crystal; space group; functional; atomic volume [Å³/atom]; expt.
zirconium disilicide (ZrSi₂); Cmcm; r2SCAN meta-GGA; 16.7; volume 16.71 Å³/atom (diffraction)
K₅Cs₂O₂I₃; I4/mmm; r²SCAN+rVV10; 34.6; -
Pb₂GaMg₃Li₃; P6̄2m; r2SCAN meta-GGA; 21.1; -
Zr14OsSb; R-3m; r2SCAN meta-GGA; 22.3; -
MoGa₄Cd₃O₁₂; Ia3̄; r2SCAN meta-GGA; 11.8; -
ZnZr₃C; Pm3̄m; DFT (PBEsol); 17.9; -
Bi₅TiY₃; P6₃/mcm; r²SCAN+rVV10; 27.0; -
KSbBr₂Cl₂; P2/c; r²SCAN+rVV10; 31.5; -
Ca₂NaN; P6₃/mmc; r2SCAN meta-GGA; 27.0; -
Cd₇Mg₂Ca₂; Ibam; DFT (PBEsol); 23.2; -
Ti₂SrN₃; Immm; r2SCAN meta-GGA; 12.6; -
potassium amide (KNH₂); P2₁/m; optB86b-vdW; 13.0; volume 13.86 Å³/atom (diffraction)
ZnBe₄Pd; R3m; r2SCAN meta-GGA; 10.1; -
Na2H(OH); P21/m; r2SCAN meta-GGA; 11.5; -
YIr3B; Pm-3m; r2SCAN meta-GGA; 14.8; -
ZnAgMgLi; F4̄3m; r2SCAN meta-GGA; 16.2; -
Be₂PdLi; Fm3̄m; r2SCAN meta-GGA; 10.7; -
BaSH₂Se; P1̄; r²SCAN+rVV10; 23.9; -
β-bismuth monoiodide; -; r²SCAN+D4; 41.5; volume 39.78 Å³/atom (diffraction)
NiHgF₆; R3̄m; r2SCAN meta-GGA; 11.5; -
cesium lead fluoride (CsPbF₃); R3c; r2SCAN meta-GGA; 22.1; volume 21.84 Å³/atom (diffraction)
NbCsB₂O₆; Cm; r2SCAN meta-GGA; 14.9; NbCsB2O6 (Pmn21): volume 14.58 Å³/atom (diffraction)
DyLiSiO₄; Pnma; r2SCAN meta-GGA; 11.9; -
ZnPd₂Mg; P4/mmm; DFT (PBEsol); 14.4; -
ScRh3Ir2; R-3m; r2SCAN meta-GGA; 14.5; -
Ra2BaCaBi2; Immm; r²SCAN+rVV10; 44.1; -
LuRh3; P63/mmc; r2SCAN meta-GGA; 15.8; -
AlPt₃Mg₂Ge₃; I4̄m2; r2SCAN meta-GGA; 18.0; -
HfSc₂Se₄; C2/m; r²SCAN+rVV10; 22.6; -
Cd₃Mg₁₄Sr₂; R3̄m; r2SCAN meta-GGA; 24.7; -
RbPaCl6; F-43m; r2SCAN meta-GGA; 35.6; -
PtYbGe; Pnma; r2SCAN meta-GGA; 19.1; -